Simulation summary

zinc-blende AlP (F-43m)
functional: revPBE+D3
B_0: 92 GPa
lab value: bulk modulus 95 GPa

C15 TaV2
functional: r²SCAN0
B_0: 202 GPa
lab value: bulk modulus 194 GPa (resonant ultrasound spectroscopy)

diamond (carbon)
functional: optB86b-vdW
B_0: 437 GPa
lab value: bulk modulus 442 GPa (diamond, ultrasonic measurement)

manganese bismuth telluride (Bi2MnTe4) (R-3m)
functional: MS2, Reuss's bound, as under hydrostatic pressure
B_0: 18 GPa